Calculated properties

| Compound | Space group | System | Method | Remark | Calculated energy band gap [eV] | measured |
|---|---|---|---|---|---|---|
| K2SeO4 | Pnma | - | hybrid DFT (HSE06) | - | 5.99 | - |
| scandium nickel silicide (ScNi4Si) | Cmmm, #65 | - | DFT (r2SCAN) | - | 0.00 | - |
| CoC6H2O4N2·4H2O | C2/c, #15 | - | hybrid DFT (HSE06) | - | 3.40 | - |
| CaNi2SiP | P4/nmm | - | DFT (r2SCAN) | - | 0.00 | - |
| layered LiCoO2 | R-3m | no spin | DFT (r2SCAN) | - | 1.91 | - |
| elpasolite dipotassium sodium aluminum hexafluoride | - | - | hybrid DFT (HSE06) | - | 9.51 | - |
| MnAg2GeS4 | I-4, #82 | - | hybrid DFT (HSE06) | - | 2.34 | - |
| magnesium zinc sulfide (Mg3ZnS4) | P-43m, #215 | - | hybrid DFT (HSE06) | - | 4.14 | - |
| Ag2Tl2GeTe4 | P2/c, #13 | - | HSE06 with spin-orbit coupling | - | 0.00 | - |
| GaOF | P41212 | - | hybrid DFT (HSE06) | - | 4.78 | - |
| HgCdSeS | Cc | - | G0W0 with spin-orbit coupling | - | 0.82 | - |
| cubic antiperovskite Mg3SbN | - | - | hybrid DFT (HSE06) | - | 1.41 | Mg3SbN (Pm-3m): smallest direct gap = 1.3 eV (film, 295 K, optical absorption onset) |
| thallium mercury tin telluride (Tl2HgSnTe4) | I-42m, #121 | - | hybrid DFT (HSE06) | - | 0.76 | - |
| Mg3Te2Se | Cc, #9 | - | hybrid DFT (HSE06) | - | 3.20 | - |
| intermetallic Sm2CoGa8 | P4/mmm, #123 | - | DFT (r2SCAN) | 4f levels left out | 0.00 | - |
| barium zirconium niobium oxide (Ba3ZrNb2O9) | P-3m1, #164 | - | hybrid DFT (HSE06) | - | 0.00 | - |